Computed values

Experimentally, HInO2 (Pmn21) has a volume of 9.80 Å³/atom (diffraction).
Q: What does HSE06 give for HInO2 (R3m)?
A: The mean atomic volume is 11.1 A^3/atom.

Q: What does PBEsol give for SrW2O6 (C2/m) (biaxial ε_∥ = -1.5%, (001) plane)?
A: The mean atomic volume is 13.6 A^3/atom.

Q: What does PBEsol give for BaSrLa4Zn2O10 (I422)?
A: The mean atomic volume is 14.7 A^3/atom.

Q: What does PET-MAD-S 1.6 (machine-learned potential) give for LaMg2As2 (C2/m)?
A: The mean atomic volume is 24.2 A^3/atom.

Task: estimate the r²SCAN+SOC result for Rb2LiBi (Cmcm).
Answer: mean atomic volume 41.6 A^3/atom

Q: What does PET-OMat-S (machine-learned potential) give for Nb2MoZn (P4/mmm) (-0.75% [110] uniaxial strain)?
A: The mean atomic volume is 16.7 A^3/atom.

Q: What does r²SCAN give for W2Si (P-3m1)?
A: The mean atomic volume is 14.8 A^3/atom.

Q: What does LDA give for strontium phosphide (Sr3P2) (P-3m1)?
A: The mean atomic volume is 28.8 A^3/atom.

Task: estimate the HSE06 result for TiNbGaAl (Pmmm) (biaxial ε_∥ = +1%, (100) plane).
Answer: mean atomic volume 16.1 A^3/atom

Task: estimate the mBEEF result for zinc-blende BeS (F-43m) (-1% biaxial strain in the (110) plane).
Answer: mean atomic volume 14.1 A^3/atom

Task: estimate the r²SCAN result for RaSrMgMoO6 (F-43m).
Answer: mean atomic volume 13.2 A^3/atom

Task: estimate the HSE06 result for LaNiCuGa (R3m) (+1.5% [1-100] uniaxial strain).
Answer: mean atomic volume 19.2 A^3/atom

Task: estimate the PET-OMAD-S (machine-learned potential) result for CaPdCu4 (F-43m).
Answer: mean atomic volume 14.1 A^3/atom

Q: What does r²SCAN+D4 give for La6Te4SO (C2/m) (P = 8 GPa)?
A: The mean atomic volume is 26.5 A^3/atom.

Task: estimate the PBEsol result for Ag3AsSe4 (P-43m) (biaxial ε_∥ = -1.6%, (111) plane).
Answer: mean atomic volume 24.9 A^3/atom

Q: What does r²SCAN+D3(BJ)-ATM give for Ga6Se5S (P3m1) (P = 3 GPa)?
A: The mean atomic volume is 22.4 A^3/atom.

Q: What does r²SCAN give for MgGeSb2O8 (C2/m)?
A: The mean atomic volume is 12.4 A^3/atom.

Task: estimate the AM05 result for Mg2Ga2PN (Imma).
Answer: mean atomic volume 16.2 A^3/atom

Task: estimate the LDA result for CdGaSbTe (R3m) (biaxial ε_∥ = +1.5%, (0001) plane).
Answer: mean atomic volume 30.8 A^3/atom

Task: estimate the PBEsol result for Ag2HgSnS2Te2 (Fmm2).
Answer: mean atomic volume 28.1 A^3/atom

Experimentally, TiB2 (P6/mmm) has a volume of 8.59 Å³/atom (diffraction).
Q: What does LDA give for AlB2-type titanium diboride (P6/mmm)?
A: The mean atomic volume is 8.2 A^3/atom.

Task: estimate the HSE06 result for ScCu4In (F-43m) (+1.6% [001] uniaxial strain).
Answer: mean atomic volume 14.9 A^3/atom

Q: What does AM05 give for Ba4SrO5 (I4/m)?
A: The mean atomic volume is 20.1 A^3/atom.

Q: What does GFN1-xTB (tight binding) give for Si2GeSn (R3m) (P = 2 GPa)?
A: The mean atomic volume is 23.9 A^3/atom.

Q: What does PBEsol give for NaLuPo2 (R-3m) (+0.8% uniaxial strain along [11-20])?
A: The mean atomic volume is 32.2 A^3/atom.

Q: What does PBEsol give for Al2NP (Pmn21)?
A: The mean atomic volume is 14.6 A^3/atom.

Q: What does r²SCAN give for YHfPtPd (F-43m)?
A: The mean atomic volume is 19.6 A^3/atom.

Task: estimate the PBEsol result for Sr2MnO3 (Immm) (+0.5% [010] uniaxial strain).
Answer: mean atomic volume 14.3 A^3/atom

Task: estimate the HSE06 result for NaBiSn2O6 (R3).
Answer: mean atomic volume 12.9 A^3/atom

Task: estimate the WC result for Li3SeO4F (P-43m).
Answer: mean atomic volume 11.3 A^3/atom

Task: estimate the HISS result for Ga2NAs (P3m1).
Answer: mean atomic volume 16.3 A^3/atom

Task: estimate the LDA result for Ti3Cu2 (I4/mmm) (P = 8 GPa).
Answer: mean atomic volume 13.2 A^3/atom